First-principles data

tetragonal HfZr2O6 (No. 139), P = 3 GPa; PBEsol (remark: doubtful); harmonic mean of the directional hole effective masses 0.702 m₀
monoclinic MgPbGe2N4 (No. 8), P = 8 GPa; PBE; average electron effective mass 0.59 m₀
orthorhombic FeIrNi2 (No. 25), P = 12 GPa; PBE (remark: doubtful); density of states N(E) averaged over approximately EF ± 0.2 eV 1.123 states/eV per atom
rhombohedral CsKPtCl3Br3 (No. 160); PET-MAD-S 1.6 (machine-learned potential); arithmetic mean of the Voigt and Reuss shear moduli 5.75 GPa; Young's modulus E in the Hill approximation 14.90 GPa; elastic stiffness constant C11 21.58 GPa; elastic stiffness constant C12 8.06 GPa; elastic stiffness constant C13 7.02 GPa; elastic stiffness constant C33 22.43 GPa
CsAu (Pm-3m), -2.25% uniaxial strain along [111]; LDA; length of lattice vector a 4.039 angstrom; ρ 8.316 g/cm³; average nearest-neighbor distance 3.434 angstrom; distance from gold to the closest atom in its first coordination shell 3.434 angstrom; longest Au–X distance (X = first-shell neighbor) 3.519 angstrom; mean transverse normal strain 0.489 % [experimental value: unstrained CsAu (CsCl type, Pm-3m): density 7.065 g/cm³; unstrained CsAu (Pm-3m): a = 4.263 Å (X-ray diffraction)]
tetragonal ordered Zr0.75Hf0.25O2 (No. 115); PBEsol; V/N 11.0 Å3/atom
monoclinic PdPt3Te4 (No. 8); PBE+D3(BJ); V/N 22.2 Å3/atom
AlB2-type lutetium diboride; PBEsol; lowest zone-centre optic mode frequency (negative when imaginary) 363.1 1/cm